Calculated properties

GGA-PBE predicts that monoclinic LiMnO2 (C2/m) has a volume of 9.5 Å³/atom. In experiments on LiMnO2 (Pmmn), the volume is 9.26 Å³/atom (diffraction). r2SCAN+rVV10 gives RuBaO3 (Cmcm) a calculated least direct gap of 0.71 eV. HSE gives Pd3K2S6 (C2/m) a calculated band gap of 1.38 eV. r2SCAN+rVV10 gives Mg4S5O18 (P2_1/m) a formation energy of -2.02 eV/atom. PBEsol, harmonic predicts that Sr2LuSbO6 (Fm-3m) has a lowest optical phonon at Γ (negative if imaginary) by PBEsol of -170 cm⁻¹, a highest phonon at Γ without the LO shift by PBEsol of 802 cm⁻¹, a lowest phonon among the waves that double the cell (negative if imaginary) by PBEsol of -157 cm⁻¹, a most imaginary phonon (negative, or 0 if there is none) by PBEsol of -170 cm⁻¹, a top of the phonon spectrum by PBEsol of 803 cm⁻¹ and a frequency of the octahedra's tilt (negative if imaginary) by PBEsol of -170 cm⁻¹. HSE gives LiRbSe (P4/nmm) a calculated least direct gap of 3.45 eV. HSE predicts that Mn3NiAc4O12 (R-3) has a density of 8.97 g/cm³. r²SCAN predicts that Ni4AgO5 (R-3m) has a formation energy of -1.00 eV/atom. a study of an altermagnet's splitting in HSE06 (with r2SCAN's k-mesh correction) predicts that Ni3Se2S (Cmcm) (remark: from a coarse k-mesh) has a mean altermagnetic splitting in HSE06 of 0.332 eV. HSE06+D3 predicts that ZnAsO2F (P1) has a magnetic moment of 0.00 μB/atom. HSE predicts that Al7Se10 (R32) has a formation energy of -0.98 eV/atom. r2SCAN+rVV10 predicts that rocksalt BaSe (Fm-3m) has a shear modulus of 24 GPa and a Young's modulus of 59 GPa.